First-principles data

At the HISS level, arsenopyrite-type FeAsTe shows a theoretical smallest direct gap of 1.808 eV.
At the r2SCAN meta-GGA level, InGaO₃ II (under biaxial strain of +0.8% in the (112̄0) plane) shows a theoretical smallest direct gap of 2.334 eV. As measured, unstrained InGaO3 (β-Ga2O3 type, C2/m) has a band gap of 3.3 eV (approximate).
At the HSE06 hybrid DFT level, CdGe₂SeTe₂ (P3m1) shows a theoretical smallest direct gap of 1.082 eV and a directionally averaged hole effective mass (harmonic mean) of 0.417 m0.
At the optB88-vdW level, SrPbHgO₂ICl (Cm) shows a theoretical smallest direct gap of 2.601 eV.
According to HSE06 hybrid DFT, Ga2AlB3N2P4 (Cm) (-0.75% biaxial strain in the (001) plane) has a theoretical smallest direct gap of 1.000 eV, an E(ε) − E(0) of 1.397 meV atom⁻¹ and a direction-averaged in-plane stress σ_ip (positive for tension) of -2.300 GPa.
At the HSE06 hybrid DFT level, MgZn3Se3Te (Amm2) (-3% biaxial strain in the (001) plane) shows a theoretical smallest direct gap of 2.087 eV.
According to vdW-DF2, HgBe₃STe₃ (Amm2) has a theoretical smallest direct gap of 0.459 eV.
According to rev-vdW-DF2, Lu2Si2O7 (C2/m) has a theoretical smallest direct gap of 4.588 eV. When it is measured, the optical gap is 7.15 eV (10 K, exciton peak in synchrotron VUV luminescence excitation).
According to DD-r2SCANH, rubidium telluride (P4/nmm) has a theoretical smallest direct gap of 3.289 eV.
At the revPBE0 level, barium zincate (R3̄m) (under 2 GPa) shows a theoretical smallest direct gap of 5.518 eV.
At the r2SCAN+D3(BJ)-ATM level, Ti₂Pt₂GeSn (R3m) shows a theoretical smallest direct gap of 1.349 eV.
According to DD-PBE0+SOC, BaCaPtO₃ (C2/m) (fixed BaSrPtO₃ cell) has a theoretical smallest direct gap of 2.224 eV.